r2SCAN meta-GGA run on InHg2AgSe4 (#121) finished: volume per atom = 28.8 Å3/atom
r2SCAN meta-GGA run on Ti5Na4O12 (#12) finished: volume per atom = 12.4 Å3/atom [measured: Ti5Na4O12 (P3): volume 11.15 Å³/atom (295 K, diffraction)]
r2SCAN+U run on CuAs2O6 (#12) finished: volume per atom = 9.9 Å3/atom
r2SCAN meta-GGA run on CrSr3N4 (#61) finished: volume per atom = 17.1 Å3/atom [measured: volume 17.02 Å³/atom (293 K, diffraction)]